| Formula | Symmetry | Case | Theory | Remark | Result | experimental value |
|---|---|---|---|---|---|---|
| cubic Laves phase LaMg2 | - | - | r2SCAN | - | crystallographic density D_x 3.67 g/cm3; decomposition energy (negative if stable) -7 meV/atom; E_coh per atom 2.60 eV/atom; N(E_F) 0.74 per eV per atom | density 3.677 g/cm³ |
| Sc2Au3Sb3 | Imm2 | temperature: 300, bands: hse06, carriers: holes, doping: 19 | phonons at Γ and the response to a field (r2SCAN) | - | static dielectric constant used in AMSET 22.2; polar phonon effective energy ħω_eff 23 meV | - |
| Pb5Po2Te2 | P4/nmm | - | r2SCAN+rVV10 | - | average volume per atom 34.9 Å3/atom | - |
| Ba2OSe | P4/nmm | - | r2SCAN+rVV10 | - | crystallographic density D_x 5.28 g/cm3; decomposition energy (negative if stable) 29 meV/atom; E_coh per atom 5.08 eV/atom | - |
| Ga8Ge | Fmmm | - | r2SCAN, for the best-conducting or the mean polarisation | - | lowest plasmon energy for the most conductive or the average polarisation 14.56 eV | - |
| β-Li3TaO4 | C2/c | - | r2SCAN | - | formation energy per atom -2.71 eV/atom | - |
| CaMo3Tc3Ge6 | P6mm | - | r2SCAN | - | calculated energy gap 0.00 eV | - |
| LiGaGeO4 | P4122 | - | HSE06 | - | assured HSE06 electron DOS effective mass 0.34 mₑ; smallest HSE06 direct gap between the first and second conduction bands near the band edge (up to 5 eV) 2.18 eV | - |
| NiMnO3 | R3c | - | r2SCAN+U | - | r2SCAN+U BTE phonon MFP at 50% thermal conductivity accumulation at room temperature 79.5 nm; four-phonon contribution to the total scattering rate of heat-carrying phonons at room temperature (BTE, r2SCAN+U) 2.0 % | - |
| Tl2SnBr6 | Fm-3m | - | r2SCAN with the gap of HSE06, with independent particles | - | imaginary part of the film's refractive index at 193 nm 1.58; real part of the film's complex refractive index at 193 nm 2.84 | - |
| FeCrO3 | R32 | - | r2SCAN+U | - | maximum local magnetic moment 3.92 Bohr magnetons; saturation magnetic polarisation J_s 0.00 T; energy of the lowest non-ferromagnetic order relative to the ferromagnetic state -125 meV per magnetic atom | - |
| In3Ga4AlSe12S8 | P2 | - | r2SCAN+rVV10 | - | net magnetic moment μ 0.00 Bohr magnetons per atom | - |
| BF3 | P63/m | - | a learned potential, harmonic, on a structure that the potential relaxed and DFT didn't | - | minimum optical mode frequency at Γ from a machine-learning force field (MLFF, imaginary modes negative) 41 cm-1; ω_max(Γ) (MLIP, no LO-TO splitting) 1452 cm-1; phonon ω_min over cell-doubling q (ML potential, < 0 if imaginary) 31 cm-1; most negative phonon frequency (MLIP, 0 if no imaginary modes) 0 cm-1; highest phonon frequency from a machine-learned interatomic potential 1539 cm-1; first moment of the normalised phonon DOS from a machine-learned potential 493 cm-1 | - |
| Zn3BeSe4 | R3m | - | HSE06 | - | calculated energy gap 2.83 eV | - |
| rock-salt chromium mononitride | Fm-3m | - | r2SCAN | - | maximum local magnetic moment 2.33 Bohr magnetons; saturation magnetic polarisation J_s 0.00 T; energy of the lowest non-ferromagnetic order relative to the ferromagnetic state -249 meV per magnetic atom | ordered moment 2.4 μB (for Cr, in the orthorhombic phase below the Néel point, by neutron diffraction) |
| NiAlO2 | C2/m | double counting: following, bands: r2scan, kelvin: 600 | r2SCAN+DMFT at 600 K | - | relative resistivity variation (assumed scattering rate 1/τ → 0.1/τ) 42 %; paramagnetic DMFT electronic thermal conductivity at 600 K 4.6 W/m-K | - |
| SrZnOSe | R3m | - | rev-vdW-DF2 | - | average volume per atom 20.9 Å3/atom | - |
| Mg3GaAlTe4 | I-4m2 | - | r2SCAN+rVV10 | - | bulk elastic modulus 41 GPa | - |
| orthorhombic dicalcium silicide | - | - | r2SCAN | - | crystallographic density D_x 2.18 g/cm3; decomposition energy (negative if stable) -43 meV/atom; E_coh per atom 3.49 eV/atom | density 2.12 g/cm³ (X-ray density) |
| LiAl3O4(OH)2 | R3m | - | r2SCAN | without LO-TO splitting | highest Γ-point phonon frequency 2111 cm-1 | - |
| CuGaTeSe | Cc | - | r2SCAN+rVV10 | - | formation energy per atom -0.43 eV/atom | - |
| LaGaN2 | Pbca | - | r2SCAN | - | formation energy per atom -0.95 eV/atom | - |
| Zn3Si2O7 | C2221 | - | r2SCAN | - | average volume per atom 12.4 Å3/atom | - |
| KCu2Te2 | I4/mmm | (105) surface | r2SCAN | - | WF 3.98 eV | - |